{"compound": "AgPt3", "space_group": "P-6m2", "method": "GGA-PBEsol", "DOS within ~0.4 eV of E_F [states/eV per atom]": 1.131}
{"compound": "RaB2SnO6", "space_group": "R-3", "system": "neutral Ra-site vacancy, 40-atom cell", "method": "optB88-vdW", "total spin moment per cell [μB]": 2, "highest spin moment of any atom [μB]": 0.137}
{"compound": "C15 V2Ta", "method": "r²SCAN", "lattice constant a [Å]": 7.109, "measured": "a = 7.16 Å (MgCu2 type, neutron diffraction)"}
{"compound": "SnZn5La2", "space_group": "P21/m", "system": "substitutional Ca on the La site (15-fold site), 1 in 8", "method": "GGA-PBEsol", "DOS within ~0.4 eV of E_F [states/eV per atom]": 0.483}
{"compound": "Ba2Si", "space_group": "Pnma", "system": "(001) face, 19.9 Å film", "method": "GGA-PBEsol", "electron affinity (EA) [eV]": 2.0}
{"compound": "ZrAu2Ga", "space_group": "Fm-3m", "method": "GGA-PBEsol", "lowest zone-center optical phonon frequency (negative if imaginary) [cm⁻¹]": 88.38}
{"compound": "ordered ScTe0.25Se0.75", "space_group": "Pmmm", "system": "neutral Sc-site vacancy (site 1 of 3), 32-atom cell, from the pure elements", "method": "HSE", "remark": "doubtful: it includes the strain energy of another functional's geometry", "energy of formation [eV]": -0.3}
{"compound": "Y6SiS5", "space_group": "C2/m", "method": "GGA-PBEsol", "DOS within ~0.4 eV of E_F [states/eV per atom]": 0.371, "arithmetic mean of the Voigt and Reuss shear moduli [GPa]": 54.63, "Young's modulus (Voigt–Reuss–Hill average) [GPa]": 137.4, "Poisson's ratio (Voigt–Reuss–Hill average)": 0.258}
{"compound": "Ti2Ge", "space_group": "P63/mmc", "system": "(11-20) face, 13.4 Å film", "method": "r²SCAN+D3(BJ)+SOC", "remark": "doubtful", "WF [eV]": 4.3}
{"compound": "TlKCl2", "space_group": "R3m", "system": "substitutional Rb on the K site, 1 in 7", "method": "HSE", "remark": "doubtful: it includes the strain energy of another functional's geometry", "substitutional energy [eV]": 0.1}
{"compound": "LaInO3", "space_group": "P21/m", "system": "(010) surface, 8.2 Å film", "method": "HISS+SOC", "calculated band gap [eV]": 4.7}
{"compound": "MgCN2", "space_group": "R-3m", "system": "(10-10) face, 6.6 Å film", "method": "GGA-PBEsol", "WF [eV]": 4.7}
{"compound": "AlPdV6", "space_group": "Pm-3", "system": "neutral Pd-site vacancy, 32-atom cell, from the pure elements", "method": "GGA-PBEsol", "energy of formation [eV]": 3.8}
{"compound": "Zn2NiPt6", "space_group": "Fmmm", "method": "GGA-PBEsol", "remark": "without LO-TO splitting", "highest phonon wavenumber at q = 0 (without LO–TO splitting) [cm⁻¹]": 237}
{"compound": "B2 GaCo", "system": "substitutional Hg on the Ga site, 1 in 16", "method": "AM05", "DOS within ~0.4 eV of E_F [states/eV per atom]": 0.615}
{"compound": "monoclinic AlNbO4", "space_group": "C2/m", "system": "Mn substituting for Nb, 1 in 6", "method": "r²SCAN", "substitutional energy [eV]": 5.9}
{"compound": "MnSe2O5", "space_group": "C2/c", "system": "(001) face, 7.6 Å film", "method": "r²SCAN", "highest spin moment of any atom [μB]": 4.370}
{"compound": "Ba2SiSe2S2", "space_group": "P21/m", "method": "GGA-PBEsol", "remark": "doubtful", "harmonic mean of the directional hole effective masses [m₀]": 0.442}
{"compound": "VO2", "space_group": "C2/m", "method": "GGA-PBEsol", "bulk modulus K [GPa]": 159, "measured": "VO2 (monoclinic M1, P21/c): bulk modulus = 194 GPa (single crystal, 300 K, single-crystal XRD equation of state)"}
{"compound": "InMg2NaSe4", "space_group": "I-42m", "method": "PBEsol+D3", "conduction-band effective mass [m₀]": 0.20}
{"compound": "Pb6S5Se", "space_group": "Pmmm", "system": "substitutional P on the S site (site 3 of 3), 1 in 10", "method": "GGA-PBEsol", "substitutional energy [eV]": 1.8}
{"compound": "RhIr2Cr", "space_group": "Ama2", "method": "MS-B86bl", "magnetization M [μB per atom]": 0.2}
{"compound": "AgAuPdLa", "space_group": "R3m", "system": "(11-20) face, 11.5 Å film", "method": "HSE", "calculated band gap [eV]": 0.0}
{"compound": "Ni4Co2Fe", "space_group": "R3m", "method": "r²SCAN", "magnetization M [μB per atom]": 1.3}
{"compound": "L21 AlCu2Ti", "system": "substitutional Ni on the Cu site, 1 in 16", "method": "HSE", "substitutional energy [eV]": -0.9}
{"compound": "Al5ScN6", "space_group": "P31m", "system": "(10-10) face, 9.6 Å film", "method": "HSE", "ionization potential [eV]": 6.7}
{"compound": "Y3Sc7", "space_group": "C2/m", "system": "(010) surface, 9.4 Å film", "method": "HSE", "calculated band gap [eV]": 0.0}
{"compound": "Mn6Al11Tl", "space_group": "C2/m", "system": "close pair", "method": "LDA", "remark": "not the ground state", "DOS within ~0.4 eV of E_F [states/eV per atom]": 0.551, "spin polarization near E_F [%]": -33.97, "total spin moment per cell [μB]": 26.05, "highest spin moment of any atom [μB]": 2.570}
{"compound": "InAg2Y3", "space_group": "P4/mmm", "system": "(101) face, 13.7 Å film", "method": "GGA-PBEsol", "surface energy γ [J m-2]": 1.3}
{"compound": "Au4Pd2Ca", "space_group": "I4/mmm", "method": "GGA-PBEsol", "DOS within ~0.2 eV of E_F [states/eV per atom]": 0.363, "arithmetic mean of the Voigt and Reuss shear moduli [GPa]": 40.56, "Young's modulus (Voigt–Reuss–Hill average) [GPa]": 110.7, "elastic constant C11 [GPa]": 179.9, "elastic constant C12 [GPa]": 132.9, "elastic constant C13 [GPa]": 94.49}
{"compound": "Sr2Ag4Te3S", "space_group": "Amm2", "method": "LDA", "remark": "doubtful: it includes the strain energy of another functional's geometry", "enthalpy of formation [eV atom⁻¹]": -0.7}
{"compound": "Ti3AlC", "space_group": "Pm-3m", "system": "Nb substituting for Al, 14.3% Nb", "method": "r²SCAN+D3(BJ)", "DOS within ~0.4 eV of E_F [states/eV per atom]": 0.585}